Calculated properties

| crystal | symmetry | case | experiment | method | remark | result |
|---|---|---|---|---|---|---|
| FeGa2N3 | Pmn21 | - | - | r2SCAN meta-GGA | - | maximum atomic magnetic moment μ_max 3.36 Bohr magnetons; volume magnetization μ_0M 0.00 T |
| C49 TiSi2 | Cmcm | - | - | r2SCAN meta-GGA | - | ρ_ph(300 K) along the best-conducting direction (r2SCAN, SOC-corrected where applicable) 13.06 uOhm cm |
| Mg2Ni | Cmcm | - | Mg2Ni (P6222): volume 17.17 Å³/atom (diffraction) | r2SCAN meta-GGA | - | atomic volume 16.3 A^3/atom |
| monoclinic Ag3Cu5O4(10-1) surface | C2/m | - | - | r²SCAN+U | - | surface energy 0.48 J/m² |
| monoclinic Ti20Ge9Sb3 | Pm | - | - | r2SCAN meta-GGA | - | magnetization M 0.00 μB/atom |
| orthorhombic La2CO5 | Cmcm | temperature: 300 | - | Boltzmann equation in PET-MAD, on a structure that the potential relaxed and DFT didn't | - | proportion of lattice thermal conductivity due to interband phonon tunnelling at 300 K (Boltzmann transport, machine-learned interatomic potential) 8.96 %; fractional four-phonon scattering rate Γ_4/Γ_tot of heat-carrying phonons at 300 K from the Boltzmann transport equation (BTE) using an ML interatomic potential 16.4 %; mean free path above which phonons carry half of the heat at 300 K (Boltzmann transport, machine-learned potential) 18.5 nm; 300 K lattice thermal conductivity (LTC) along a from the Peierls–Boltzmann equation using a machine-learned potential 3.11 W m⁻¹ K⁻¹; b-axis lattice thermal conductivity at 300 K (machine-learned interatomic potential, phonon BTE) 3.22 W m⁻¹ K⁻¹; lattice thermal conductivity along the c axis at 300 K (BTE, MLIP) 3.74 W m⁻¹ K⁻¹ |
| monoclinic MoO3 | P2/c | wavelength: 355, thickness: 2000, diameter: 50, bias: 3, gap: HSE06, bands: semilocal | - | AMSET (on r²SCAN's bands) | - | μ_e in the photodiode 25.7 cm²/Vs; μ_p in the photodiode 2.9 cm²/Vs |
| tetragonal YMnCo4 | I-4m2 | - | - | r2SCAN meta-GGA | - | maximum atomic magnetic moment μ_max 3.93 Bohr magnetons; volume magnetization μ_0M 1.39 T; abs((N_↑ − N_↓)/(N_↑ + N_↓)) at E_F 70 %; energy change from FM to the most stable non-FM ordering 102 meV per magnetic atom |
| double perovskite Ca3WO6 | - | wavelength: 193, thickness: 2000, diameter: 50, bias: 3, gap: HSE06, bands: semilocal | - | AMSET (on r²SCAN's bands) | - | μ_e in the photodiode 11.7 cm²/Vs; μ_p in the photodiode 1.4 cm²/Vs |
| triclinic LiMoO2 | P-1 | - | - | Boltzmann equation in r²SCAN | - | wave-like tunneling fraction of the lattice thermal conductivity at 300 K from the Boltzmann transport equation with r2SCAN 3.46 %; ratio of maximum to minimum directional lattice thermal conductivity at 300 K from the Boltzmann transport equation with the r2SCAN functional 3.10; lattice thermal conductivity along the least conductive direction at 300 K (BTE, r2SCAN) 5.48 W m⁻¹ K⁻¹; r2SCAN BTE mode-averaged phonon linewidth normalized by frequency at 300 K 1.51 %; average lattice thermal conductivity at 300 K from the Boltzmann transport equation with r2SCAN 12.55 W m⁻¹ K⁻¹ |
| tetragonal Sr3RuO5 | P4/mmm | - | - | r2SCAN meta-GGA | the magnetic order is undecided | maximum atomic magnetic moment μ_max 0.98 Bohr magnetons; volume magnetization μ_0M 0.00 T; abs((N_↑ − N_↓)/(N_↑ + N_↓)) at E_F 0.00 %; energy change from FM to the most stable non-FM ordering -3 meV per magnetic atom |
| Sc3AlF | Pm-3m | - | - | a learned potential, on a structure that the potential relaxed and DFT didn't | - | volume of the MLFF-optimized structure without DFT optimization 17.48 A^3/atom; formation energy from a machine-learning potential on its own relaxed structure without DFT relaxation -1.024 eV per atom; MLIP energy above competing phases (MLIP-relaxed structure, no DFT relaxation) 336 meV atom⁻¹ |
| antifluorite K2O(111) surface | - | - | - | r2SCAN meta-GGA | - | ionisation energy 2.03 eV |
| NaLaZn2O4 | P21/c | - | - | r2SCAN meta-GGA | - | compression modulus 93 GPa |
| GdMnFeO5 | Pbam | - | - | HSE06, on the structure from r²SCAN, of the electrons alone, at long wavelengths | - | HSE06-calculated refractive-index anisotropy Δn 0.236; n_HSE06 2.310 |
| ZnGaAl2 | R3m | - | - | r²SCAN+rVV10 | - | ΔH_f 0.04 eV per atom |